First-principles data

Within DFT (PBE), rhombohedral V₃N₂ (vanadium nitride) (R-3) is found to have a ρ_calc of 6.02 g/cm³, an energy relative to the most stable decomposition products of 106 meV atom⁻¹, a cohesive energy (E_coh) of 6.29 eV per atom and a N(E_F) of 0.52 per eV per atom.
Within DFT (PBE), hexagonal Sc-Zr compound ScZr (P-6m2) is found to have a formation energy from the elements of 0.0 eV per atom.
Within DFT (r2SCAN), trigonal CoMnS₂ (cobalt manganese sulfide) (P-3m1) is found to have a formation energy from the elements of -0.7 eV per atom.
Within HSEsol, BaMg4SnSb2 (P4/mmm) is found to have a total magnetic moment per atom of 0.0 μ_B/atom.
Within r²SCAN+U, CdMnO2 (R-3m) is found to have a ρ_calc of 6.88 g/cm³ and an energy relative to the most stable decomposition products of 17 meV atom⁻¹.
hexagonal Mg₃BN₃ (magnesium boron nitride) (P6₃/mmc) (compare: mixture) was studied in BEEF-vdW against the same mixture, where its ΔE vs. competing-phase mixture (BEEF-vdW) equals -12 meV atom⁻¹.
Within DFT (r2SCAN), tetragonal Cs₂CuO₂ (cesium copper oxide) (I4/mmm) is found to have a formation energy from the elements of -1.1 eV per atom.
Within DFT (r2SCAN), orthorhombic Ca₂YFe₂N₅ (calcium yttrium iron nitride) (Immm) is found to have an average volume per atom of 13 Å3/atom.
Within DFT (PBE), hexagonal U₄ZrSiSb₃ (P-6c2) is found to have a total magnetic moment per atom of 0.0 μ_B/atom.
Within DFT (PBE), hexagonal EuRh₃B₂ (europium rhodium boride) (P6/mmm) is found to have an average volume per atom of 13 Å3/atom. In experiments on it, the volume is 13.03 Å³/atom (diffraction).
Within r²SCAN+rVV10, vacancy-ordered double perovskite cesium hexabromopalladate(IV) is found to have an energy change ΔE on giving off solid Br of 0.53 eV per atom and a first-step mass loss due to Br release of 18.8 %.
Within DFT (r2SCAN), orthorhombic Na₂ZnH₄ (sodium zinc hydride) (Fddd) is found to have a ρ_calc of 2.16 g/cm³, an energy relative to the most stable decomposition products of -26 meV atom⁻¹ and a cohesive energy (E_coh) of 2.08 eV per atom.
LiCaGe2 (Pnma) was studied in DFT (PBE), where its total magnetic moment per atom equals 0.0 μ_B/atom.
Nb4Te17I4 (C2/c) was studied in hybrid DFT (HSE06), where its calculated energy gap equals 1.4 eV.
Within DFT (r2SCAN), monoclinic HfTa₃B₄ (hafnium tantalum boride) (Pm) is found to have an average volume per atom of 12 Å3/atom.
tetragonal Hf₂W₂SiH₅ (P4/nmm) (compare: mixture) was studied in PBEsol against the same mixture, where its E(compound) − E(competing-phase mixture) in PBEsol equals 21 meV atom⁻¹.
Within DFT (r2SCAN), orthorhombic Ba₂YbCu₃O₇ (barium ytterbium copper oxide) (Pmmm) (remark: the magnetic order is undecided) is found to have a maximum magnetic moment on an individual atom of 0.87 μ_B, a μ_0M_s of 0.06 T, a magnitude of the spin polarisation of the Fermi-level density of states of 4 % and an energy of the lowest non-ferromagnetic order relative to the ferromagnetic state of -51 meV per magnetic atom.
Within r²SCAN+U, rhombohedral Ac₂MnPdO₆ (actinium manganese palladium oxide) (R-3) is found to have a total magnetic moment per atom of 0.0 μ_B/atom.
Li2FeO3 (Cmc21) was studied in DFT (r2SCAN), where its average volume per atom equals 10 Å3/atom.
Within DFT (r2SCAN), rhombohedral Ra₂MnCl₆ (radium manganese chloride) (R-3) is found to have a ρ_calc of 4.78 g/cm³, an energy relative to the most stable decomposition products of 21 meV atom⁻¹ and a cohesive energy (E_coh) of 4.00 eV per atom.
Within DFT (PBE), trigonal SrPtBiH (strontium platinum bismuth hydride) (P3m1) is found to have a ρ_calc of 9.12 g/cm³, an energy relative to the most stable decomposition products of 40 meV atom⁻¹, a cohesive energy (E_coh) of 3.56 eV per atom and a N(E_F) of 0.42 per eV per atom.
GdPt (Pnma) was studied in DFT (r2SCAN), where its bulk modulus B_0 equals 108 GPa.
Within r²SCAN+U fit to orders, Monte Carlo, orthorhombic perovskite sodium manganese trifluoride is found to have a Néel point from a spin-model fit to magnetic orders of 62 K. Measurements on it find a Néel temperature of 60 K (neutron scattering).
MoPO4 (Cmcm) was studied in r²SCAN+U, where its ρ_calc equals 4.46 g/cm³ and its energy relative to the most stable decomposition products equals -96 meV atom⁻¹.